{"formula": "TlPF6", "sg": "R-3", "xc": "r2SCAN meta-GGA", "high-frequency dielectric constant ε_∞ (r2SCAN)": 2.32}
{"formula": "MgZn3BeSe5", "sg": "P3m1", "xc": "r2SCAN meta-GGA", "net magnetic moment μ [μ_B/atom]": 0.0}
{"formula": "BeCN2", "sg": "Pnma", "xc": "r2SCAN meta-GGA", "cell volume per atom [Å³ per atom]": 9}
{"formula": "CsSiTe2", "sg": "C2/m", "xc": "r2SCAN meta-GGA", "mass density [g/cm³]": 4.09, "energy above the lowest-energy combination of other phases [meV/atom]": 43, "cohesive energy (E_coh) [eV per atom]": 3.11}
{"formula": "RbSr2NCl2", "sg": "P-3m1", "xc": "a fit to the RPA's screening (on r²SCAN's bands)", "screening wave vector [Å⁻¹]": 1.26}
{"formula": "BaAgAl4Si2", "sg": "R-3m", "xc": "r2SCAN meta-GGA", "energy above the lowest-energy combination of other phases [meV/atom]": 23, "density of states at the Fermi level [per eV per atom]": 0.19}
{"formula": "SrLaAlTiO6", "sg": "P4mm", "xc": "r2SCAN meta-GGA", "shear modulus of elasticity [GPa]": 125, "modulus of elasticity [GPa]": 310}
{"formula": "pyrochlore Cd2Ta2O7 (1 1 0) surface", "xc": "r2SCAN meta-GGA", "surface energy γ [J m-2]": 1.6}
{"formula": "Ti2VMo2Rh3C4", "sg": "P63/mmc", "xc": "r2SCAN meta-GGA", "mass density [g/cm³]": 8.40, "energy above the lowest-energy combination of other phases [meV/atom]": 112, "cohesive energy (E_coh) [eV per atom]": 6.47, "density of states at the Fermi level [per eV per atom]": 0.55}
{"formula": "CoNi2OsRh2Pt3", "sg": "I4mm", "xc": "r2SCAN meta-GGA", "E_f [eV per atom]": -0.1}
{"formula": "Pb3BiIr4O14", "sg": "R-3m", "case": "neutral O vacancy", "xc": "r2SCAN meta-GGA", "total magnetic moment difference (cell with one vacancy minus perfect cell) [Bohr magnetons]": 0.00}
{"formula": "Ni2Pd2Pt5", "sg": "I4/mmm", "xc": "r2SCAN meta-GGA", "bulk modulus B [GPa]": 231}
{"formula": "Ge2MoN4", "sg": "P63/mmc", "xc": "HSE06 hybrid DFT", "calculated smallest direct band-gap energy E_g,dir [eV]": 2.18, "calculated E_gap with SO coupling [eV]": 1.51}
{"formula": "InBrCl2", "sg": "Cccm", "xc": "r²SCAN+rVV10", "cell volume per atom [Å³ per atom]": 28}
{"formula": "Y2TeO6", "sg": "P321", "case": "interstitial He", "xc": "r2SCAN meta-GGA", "interstitial helium binding energy [eV]": -0.66, "relaxation volume of one He interstitial [Å^3]": 1.7, "change in total magnetic moment of the cell on adding one He atom [Bohr magnetons]": 0.00}
{"formula": "KV2O5", "sg": "P2_1/m", "xc": "DFT (PBEsol)", "cell volume per atom [Å³ per atom]": 17}
{"formula": "Ca4Ga6O12(O2)", "sg": "R3m", "case": "(10-10)-oriented surface", "xc": "r2SCAN meta-GGA", "surface energy γ [J m-2]": 1.2}
{"formula": "RaSnO3", "sg": "Pm-3m", "xc": "r2SCAN meta-GGA", "mass density [g/cm³]": 8.93, "energy above the lowest-energy combination of other phases [meV/atom]": -29, "cohesive energy (E_coh) [eV per atom]": 5.01}
{"formula": "Mg11InSe8S4", "sg": "P1", "case": "(100) surface", "xc": "r2SCAN meta-GGA", "surface energy γ [J m-2]": 0.5}
{"formula": "CuScW2O8", "sg": "C2/c", "xc": "the study of doping limits (r²SCAN, against HSE06's band edges)", "E_F − E_V at the p-type doping limit [eV]": 0.11, "upper limit of the Fermi level under n-type doping, measured down from the CBM [eV]": 1.14}
{"formula": "Zr3O3N2", "sg": "P-1", "xc": "r2SCAN meta-GGA", "E_f [eV per atom]": -2.9}
{"formula": "Ca3PbSe3S", "sg": "Pm-3m", "xc": "r²SCAN+rVV10", "calculated bandgap [eV]": 1.2}
{"formula": "ThZr2N4", "sg": "Cmcm", "xc": "r2SCAN meta-GGA", "E_f [eV per atom]": -1.8}
{"formula": "KMgMnAs2", "sg": "I-4m2", "xc": "r2SCAN meta-GGA", "net magnetic moment μ [μ_B/atom]": 0.8}
{"formula": "Co4GeC13O13", "sg": "P-1", "xc": "r²SCAN+rVV10", "E_f [eV per atom]": -0.6}
{"formula": "Sc2ZrGa", "sg": "P-3m1", "xc": "r2SCAN meta-GGA", "E_f [eV per atom]": -0.4}
{"formula": "Ba3Al12S20 (0 0 1) surface", "sg": "P2_1", "xc": "r2SCAN meta-GGA", "surface energy γ [J m-2]": 0.6}
{"formula": "Li8Ba3Sr3Si4N12", "sg": "P2", "case": "site: Sr1", "xc": "an estimate of Ce³⁺'s light (r²SCAN+U ΔSCF and a learned potential's force constants, scaled to measurement)", "predicted energy of the 5d–4f luminescence of Ce³⁺ [eV]": 1.88}
{"formula": "Nb2O5", "sg": "Pmmn", "xc": "HSE06 hybrid DFT", "net magnetic moment μ [μ_B/atom]": 0.0}
{"formula": "UO2(SeO4)", "sg": "P2_1/c", "xc": "r²SCAN+D4", "net magnetic moment μ [μ_B/atom]": 0.0}
{"formula": "CuAu-ordered GaSb0.5As0.5", "sg": "P-4m2", "xc": "HSE06 hybrid DFT", "calculated bandgap [eV]": 0.7, "lab value": "GaSb0.5As0.5 (alloy, F-43m): band gap 0.81 eV"}
{"formula": "Li2CaLuMgAlN4", "sg": "Pc", "xc": "r2SCAN meta-GGA", "net magnetic moment μ [μ_B/atom]": 0.0}